Crystal; Space group; System; Functional; Remark; Result; experiment
Sn2AsI; R-3m, no. 166; under an applied pressure of 1.5 GPa; LDA; doubtful; density of states within about 0.2 eV of the Fermi energy 0.137 states/eV per atom; -
α-PbO2-type titanium(IV) oxide; -; +1.6% strain along [001], no Poisson relaxation; LAK; -; "hole eff. mass (directional harmonic avg.) 1.494 m_0; E_strained − E_unstrained 2.495 meV atom⁻¹; uniaxial stress (+ tensile, − compressive) 6.160 GPa"; unstrained TiO2 (anatase, I41/amd): hole mass 0.8 m_e
IrAl5Cu; P-6m2, no. 187; +4.5% (0001) biaxial strain, out-of-plane dimension fixed; PBE; -; "mean nearest-neighbour (NN) spacing 2.685 Å; minimum distance from Al to its nearest neighbors 2.594 Å; maximum distance from Al to its first-shell neighbors 3.007 Å"; -
ZrNi; P-6m2, no. 187; under an applied pressure of 7.5 GPa; PBE; -; mean atomic volume 16.9 A^3/atom; ZrNi (Cmcm) at ambient pressure: volume 16.65 Å³/atom (diffraction)
SnGeO4; Imm2, no. 44; -; rigid-ion Morse (force field); -; mean atomic volume 10.7 A^3/atom; -
Sn2Pb3Si3; R3m, no. 160; -; PET-OMAD-S (machine-learned potential); -; lowest zone-centre optic mode frequency (negative when imaginary) 18.40 cm⁻¹; -
Pt3Ni4; Cm, no. 8; AFM, alternating (010) planes; PBE; -; mean atomic volume 13.0 A^3/atom; -
trirutile cobalt(II) tantalate; -; +1.5% strain along [100], no Poisson relaxation; RPBE; -; computed electronic band gap 0.44 eV; unstrained CoTa2O6 (trirutile, P42/mnm): band gap 3.22 eV (powder, UV-Vis diffuse reflectance)
GeSiCSn; Pmm2; -; PBEsol; -; "density of states within about 0.2 eV of the Fermi energy 0.297 states/eV per atom; mean carrier speed at the Fermi energy 8.051 10⁵ m/s"; -
Al2AsSb; R3m, no. 160; -; PBEsol; -; hole eff. mass (directional harmonic avg.) 0.191 m_0; -
Mg4SSe2Te; P3m1; -; MACE-MPA-0 (machine-learned potential); -; "elastic stiffness c44 14.41 GPa; ν_H 0.345; isotropic aggregate V_P 4.649 km/s; transverse acoustic velocity v_T in polycrystalline form 2.259 km/s; θ_D^el 249.2 K"; -
Au2ClBr; P3m1; -; PET-OMat-S (machine-learned potential); without LO-TO splitting; highest optical phonon frequency at Γ 262 cm⁻¹; -
LiCaGaAs2; P3m1, no. 156; (0001) in-plane biaxial strain of -1.2%; PBEsol; -; "E_strained − E_unstrained 2.411 meV atom⁻¹; direction-averaged in-plane stress σ_ip (positive for tension) -1.451 GPa"; -
Ga3AlO6; Cm, no. 8; -; WC; -; hole eff. mass (directional harmonic avg.) 3.361 m_0; -
SnSi7; P-43m, no. 215; same cell size and shape as GeSi7; PBEsol; -; compression modulus 107 GPa; -
ZrNb5CN5; P3m1, no. 156; -; PET-OMat-S (machine-learned potential); -; E_f -1.06 eV/atom; -
cubic double perovskite caesium silver indium bromide; -; under an applied pressure of 3 GPa; PET-MAD-S 1.6 (machine-learned potential); without LO-TO splitting; highest optical phonon frequency at Γ 203 cm⁻¹; -
In2GeSiO7; Cm, no. 8; (100) in-plane biaxial strain of -1.6%; PBEsol; -; computed minimum direct band gap 2.530 eV; -
cinnabar mercury(II) telluride; P3_121, no. 152; -; revPBE; -; mean atomic volume 33.2 A^3/atom; HgTe (F-43m): volume 33.70 Å³/atom (diffraction)
La2Ni4Ge3P; P4mm, no. 99; -; PBE; -; E_f -0.78 eV/atom; -
Hf2Ti3VN6; Cm, no. 8; -; PBEsol; -; "unit-cell parameter a 13.30 Å; lattice parameter b 3.047 Å; c lattice constant 6.077 Å; ρ 8.812 g/cm^3; mean nearest-neighbour (NN) spacing 2.085 Å; β (conventional cell) 103.4 deg"; -
B4SbP3; P-43m, no. 215; -; PBEsol; -; computed electronic band gap 0.80 eV; -
Pb2SeTe; Pm, no. 6; -; GFN1-xTB (tight binding); -; mean atomic volume 28.3 A^3/atom; -
CaPd2Ge2; I4/mmm, no. 139; under an applied pressure of 8 GPa; r2SCAN; -; mean atomic volume 17.5 A^3/atom; -